Simulation summary

r2SCAN0 gives vanadium aluminum carbide MAX phase (space group P63/mmc, hexagonal) a formation energy of -0.63 eV per atom. In experiments on it, the formation enthalpy is -188 kJ/mol (at 298 K, from a reaction's equilibrium temperature).
LDA gives trigonal rubidium iron molybdate (RbFeMo2O8) (space group P-3m1, trigonal) a formation energy of -2.07 eV per atom.